Q: What does optB88-vdW give for rocksalt NbC?
A: The atomic volume is 11.4 Å³ per atom.
In experiments on it, the volume is 11.16 Å³/atom (diffraction).

Q: What does SevenNet-l3i5 (machine-learned potential) give for SiGe15 in P3m1, No. 156 ((0001) in-plane biaxial strain of +1%)?
A: The atomic volume is 23.9 Å³ per atom.

Q: What does PBE+D3(BJ) give for Sb2Se3 in C2/m, No. 12?
A: The atomic volume is 26.1 Å³ per atom.
Experiment gives Sb2Se3 (Pnma) a volume of 27.09 Å³/atom (diffraction).

Task: estimate the PBE result for GaAl3O6 in R32, No. 155 (R32 ordering, 38% unlike pairs).
Answer: atomic volume 9.1 Å³ per atom

Q: What does PET-MAD-S 1.6+D3(BJ) (machine-learned potential) give for BaPbSr2Hf4O12 in I4/mmm, No. 139?
A: The atomic volume is 14.0 Å³ per atom.

Task: estimate the PBE result for RhCu2 in I4/mmm.
Answer: atomic volume 12.8 Å³ per atom

Task: estimate the PET-OMAD-S (machine-learned potential) result for Bi4Se3Te3 in C2, No. 5.
Answer: atomic volume 30.5 Å³ per atom

Task: estimate the PBE result for Y3TlZnP4 in P-43m, No. 215 (at a pressure of 3 GPa).
Answer: atomic volume 28.4 Å³ per atom